Within PBE+U, AgFeZrF₇ (Cmcm) is found to have a volume per atom of 15 Å³/atom. Within DFT (r2SCAN), ZnN₂H₄Se (P2₁) is found to have a calculated VBM–CBM gap of 3.0 eV. Within DFT (r2SCAN), c-BN (-1.2% axial strain in the [110] direction) is found to have a strain energy E_s of 2.527 meV per atom and a uniaxial normal stress (compression negative) of -11.60 GPa. Pb₂SnTiO₆ (P2₁/c) (+1.5% (001) biaxial strain) was studied in DFT-PBEsol, where its largest Pb–ligand distance in the first coordination shell equals 2.859 angstrom and its strain perpendicular to the (001) plane equals -1.256 %. Pb2ZrNbO6 (Fm-3m) was studied in DFT-PBEsol, where its lattice constant a equals 8.182 angstrom, its density equals 8.423 g cm⁻³, its average nearest-neighbor distance equals 2.189 angstrom, its d_min(Zr–first shell) equals 2.089 angstrom and its largest Zr–ligand distance in the first coordination shell equals 2.089 angstrom. Cd₅HgZn₂Se₈ (P3m1) (-1% axial strain in the [0001] direction) was studied in DFT-PBE, where its average strain perpendicular to the loading direction equals 0.311 %. Within DFT (LDA), InGa₂Sb₃ (P3m1) (remark: without LO-TO splitting) is found to have a top zone-centre optical mode of 219 1/cm. Hg₂SeTe (R3̄m) was studied in DFT-PBEsol, where its density equals 10.09 g cm⁻³, its average nearest-neighbor distance equals 2.898 angstrom, its lattice constant a equals 4.128 angstrom, its c-axis length equals 20.34 angstrom and its average Hg-site bond length (6 nearest neighbors) equals 2.926 angstrom. CoNiCuAl (P4mm) was studied in DFT-PBE (remark: doubtful), where its ⟨v_F⟩ equals 2.529 10⁵ m/s. Within DFT-PBE, Ir₆GeSi₂ (P6̄) is found to have a volume per atom of 15 Å³/atom. Within DFT-PBEsol, HfMoN2 (P-6m2) is found to have a volume per atom of 11 Å³/atom. HfTi2Mo3N6 (P3m1) was studied in BLYP (remark: doubtful: it includes the strain energy of another functional's geometry), where its formation energy equals -0.8 eV per atom. Experimentally, FeSi (P213) has a highest zone-centre phonon of 454 cm⁻¹ (cubic B20, single crystal, 4 K, far-infrared reflectivity). epsilon-FeSi was studied in DFT (r2SCAN) (remark: without LO-TO splitting), where its top zone-centre optical mode equals 489 1/cm. Within DFT (LDA), ZrSnO₄ (P3̄m1) (-1.5% (0001) biaxial strain) is found to have a calculated minimum direct energy gap of 2.557 eV. Within WC, NbCo₂Pt (P4/mmm) is found to have a calculated VBM–CBM gap of 0.0 eV. Within MACE-MPA-0+D3(BJ) (machine-learned potential), BiSb₃Se₄Te₂ (Pm) (+3% (001) biaxial strain) is found to have a strain energy E_s of 9.376 meV per atom and a direction-averaged in-plane stress σ_ip (positive for tension) of 1.736 GPa.